First-principles data

Sr2TiSnO6 (I4/m, tetragonal) / PBEsol+U / calculated smallest valence-to-conduction band gap at the same k-point 2.809 eV
Ge2PtS3Se3, two-dimensional crystal / DFT-PBE / calculated smallest valence-to-conduction band gap at the same k-point 0.657 eV
ordered Ga0.5Al0.5N (P3m1, trigonal) / HSE06@PBE / calculated smallest valence-to-conduction band gap at the same k-point 4.113 eV
tetragonal Ru2Ge3 / HSE06@PBE / calculated smallest valence-to-conduction band gap at the same k-point 0.815 eV [lab value: band gap = 0.34 eV (high-temperature, thermal gap)]
2H-silver indium oxide / HSE06@PBE / calculated smallest valence-to-conduction band gap at the same k-point 2.315 eV [lab value: AgInO2 (3-layer polytype, R-3m): smallest direct gap = 3.0 eV (powder, diffuse reflectance)]
Zn3SeTe2 (P3m1, trigonal), (0001) biaxial strain, ε = +1% / HSE06@PBE / calculated smallest valence-to-conduction band gap at the same k-point 1.472 eV
Ba3SSe2 (P-6m2, hexagonal) / DFT-PBEsol / calculated smallest valence-to-conduction band gap at the same k-point 2.205 eV
In2PAs (P-4m2), +1% biaxial strain in the (001) plane / AM05 (remark: doubtful: the gap is so narrow that the bands may be crossed or inverted) / calculated smallest valence-to-conduction band gap at the same k-point 0.070 eV
chalcopyrite MgSiP2 (I-42d) / DFT-r2SCAN / calculated smallest valence-to-conduction band gap at the same k-point 1.651 eV [lab value: band gap = 2.03 eV (chalcopyrite)]
Ga4SnO8 (C2/m, monoclinic) / DFT-PBE / calculated smallest valence-to-conduction band gap at the same k-point 1.889 eV
cubic antiperovskite Ca3NP / GW (G0W0@PBE) / calculated smallest valence-to-conduction band gap at the same k-point 1.813 eV
BiOBr (P4/nmm), on the lattice of BiOCl / PBE0@PBE / calculated smallest valence-to-conduction band gap at the same k-point 4.003 eV [lab value: unstrained BiOBr (P4/nmm): smallest direct gap = 3.0 eV (293 K, optical absorption)]
ordered Ge0.25Si0.75C (P3m1, trigonal), uniaxial [0001] strain of -0.75% / DFT-PBEsol / calculated smallest valence-to-conduction band gap at the same k-point 3.189 eV
In4Ga4SSe7 (P3m1, trigonal), (0001) biaxial strain, ε = -1.5% / HSE06@PBE / calculated smallest valence-to-conduction band gap at the same k-point 1.508 eV
ordered Ga0.25Al0.75N (P3m1, trigonal), uniaxially strained by +1.6% along [0001], zero transverse strain / GW (G0W0@PBE) / calculated smallest valence-to-conduction band gap at the same k-point 4.796 eV [lab value: Ga0.25Al0.75N (alloy, P63mc): band gap = 5.2 eV (film, doped, 295 K, photoluminescence)]
In2Ga3AlN6 (Cm, monoclinic) / HSE06@PBE / calculated smallest valence-to-conduction band gap at the same k-point 2.044 eV
AlInGa2O6 (P-3m1, trigonal), (10-10) biaxial strain, ε = +1.5% / DFT-r2SCAN / calculated smallest valence-to-conduction band gap at the same k-point 2.473 eV
tetragonal barium titanate, shear strain of +3.6% between the [110] and [001] directions / PBE+SOC (remark: doubtful: the cells may differ in a second way, such as a distortion that only some of them made, so their differences needn't come from the stated change) / calculated smallest valence-to-conduction band gap at the same k-point 2.530 eV [lab value: unstrained BaTiO3 (tetragonal, P4mm): smallest direct gap = 3.05 eV (single crystal, 298 K, from k^2 extrapolation, optical absorption edge)]
SrCaSn2O6 (Fm-3m, cubic), at 2.5 GPa / HSE06@PBE / calculated smallest valence-to-conduction band gap at the same k-point 3.518 eV
BiSbTe3 (P3m1, trigonal), uniaxial [11-20] strain of +1.5% / HSE06@PBE / calculated smallest valence-to-conduction band gap at the same k-point 0.465 eV
Ge3C2S2 (P3), +1% biaxial strain in the (0001) plane / DFT-r2SCAN (remark: doubtful: the gap is so narrow that the bands may be crossed or inverted) / calculated smallest valence-to-conduction band gap at the same k-point 0.257 eV
Hf2As2S (P-3m1) / GW (G0W0@PBE) / calculated smallest valence-to-conduction band gap at the same k-point 1.168 eV
In3P2As (Cm, monoclinic) / HSE06@PBE / calculated smallest valence-to-conduction band gap at the same k-point 0.906 eV
SiC5 (P3m1, trigonal) / optB88-vdW / calculated smallest valence-to-conduction band gap at the same k-point 3.398 eV